First-principles data

ZrHfCu2 (space group Pmma) was studied in PBE, where its volume equals 17 Å3/atom.

CsCl-type TiAu was studied in RPBE, where its volume equals 18 Å3/atom. Experiment gives TiAu (Pm-3m) a volume of 17.23 Å³/atom (diffraction).

tetragonal perovskite BaTiO3 ((100) plane strained biaxially by +0.75%) was studied in PBEsol, where its volume equals 13 Å3/atom. As measured, unstrained BaTiO3 (P4mm) has a volume of 12.85 Å³/atom (diffraction).

Within PBEsol, t-ZrO2 ((001) plane strained biaxially by -1.5%) is found to have a volume of 11 Å3/atom. Experimentally, unstrained ZrO2 (P42/nmc) has a volume of 11.13 Å³/atom (diffraction).

Ba3Ca intermetallic (space group #194) was studied in PET-OMAD-S (machine-learned potential), where its volume equals 54 Å3/atom.

Within PET-OMat-S (machine-learned potential), Ti2WPtSi4 (space group Pm) (at 4 GPa) is found to have a volume of 15 Å3/atom.

Within PBE, TaPtAl2 intermetallic (space group #139) is found to have a volume of 16 Å3/atom.

Within rev-vdW-DF2, 2H-CuInO2 (space group P63/mmc) is found to have a volume of 14 Å3/atom. When CuInO2 (R-3m) is measured, the volume is 13.60 Å³/atom (diffraction).

Within LDA, ZrCl4 (zirconium chloride) (space group #13) (under uniaxial strain of -2.4% in the [100] direction) is found to have a volume of 25 Å3/atom. Measurements on unstrained ZrCl4 (P2/c) find a volume of 27.82 Å³/atom (diffraction).

P2O3 (space group #164) was studied in PW91, where its volume equals 17 Å3/atom. Experiment gives P2O3 (P21/m) a volume of 16.60 Å³/atom (diffraction).

KCdSb (space group P4/nmm) was studied in PET-OMat-S (machine-learned potential), where its volume equals 33 Å3/atom.

Within PBEsol, LuRuB (space group P-62m) is found to have a volume of 14 Å3/atom.

IrO2 (iridium oxide) (space group #136) was studied in PBEsol, where its volume equals 11 Å3/atom. When IrO2 (P42/mnm) is measured, the volume is 10.68 Å³/atom (diffraction).

Within PBEsol, Ta3NbC4 (tantalum niobium carbide) (space group #12) is found to have a volume of 11 Å3/atom.

Within PBE, BiSbTe3 (space group #9) is found to have a volume of 36 Å3/atom.

SnGeSi2O8 (space group C2) (+1.6% uniaxial strain along [100]) was studied in SevenNet-0 (machine-learned potential), where its volume equals 16 Å3/atom.

Within SevenNet-0 (machine-learned potential), kutnahorite (CaMnC2O6) is found to have a volume of 12 Å3/atom.

3C-SiC (space group #216) was studied in PBE, where its volume equals 11 Å3/atom. In the lab, it shows a volume of 10.35 Å³/atom (diffraction).

wurtzite ZnO (space group #186) was studied in PBE+D3, where its volume equals 12 Å3/atom. In experiments on it, the volume is 11.80 Å³/atom (diffraction).

Within PET-OMat-S (machine-learned potential), PdNiGeSi (space group Pm) is found to have a volume of 14 Å3/atom.

Within PET-OMAD-S (machine-learned potential), SiGe (space group #166) is found to have a volume of 21 Å3/atom.

AlB3P4 (space group #25) was studied in PBE+D4, where its volume equals 17 Å3/atom.

Within PET-OMat-S (machine-learned potential), W2GeSiO8 (space group #35) is found to have a volume of 11 Å3/atom.

InGaS3 (indium gallium sulfide) (space group #12) ((100) plane strained biaxially by -1%) was studied in PBE, where its volume equals 23 Å3/atom.

V6OsGe (vanadium osmium germanide) (space group #200) was studied in MACE-MPA-0 (machine-learned potential), where its volume equals 13 Å3/atom.

Within PBEsol, cubic Cs2AgBiBr6 (under uniaxial strain of -0.75% in the [111] direction) is found to have a volume of 35 Å3/atom.

Within PET-OMat-S (machine-learned potential), Hf3CoNi2P3 (hafnium cobalt nickel phosphide) (space group #38) is found to have a volume of 14 Å3/atom.

MgZnSi2O6 (space group #146) ((10-10) plane strained biaxially by +1%) was studied in MACE-MPA-0 (machine-learned potential), where its volume equals 9 Å3/atom.

Within PET-OMat-S+D3(BJ) (machine-learned potential), SnSSe (space group #8) is found to have a volume of 24 Å3/atom.

Within MACE-MPA-0 (machine-learned potential), Pb2SSe (space group #11) (under uniaxial strain of -2.4% in the [001] direction) is found to have a volume of 29 Å3/atom.

Within PBEsol, Ca4CI4 (space group I4/mmm) (at 4.5 GPa) is found to have a volume of 26 Å3/atom.

Within PBEsol, ScInO3 (scandium indium oxide) (space group #155) is found to have a volume of 12 Å3/atom.